Hf3Ge (P42/n): calculated and measured properties

Band gap: experiment: 0 eV (metallic, no gap) | calculated: GGA-PBEsol 0.00 eV; r²SCAN 0.00 eV; HSE06 0.00 eV; revTPSS 0.00 eV; r²SCAN+rVV10 0.00 eV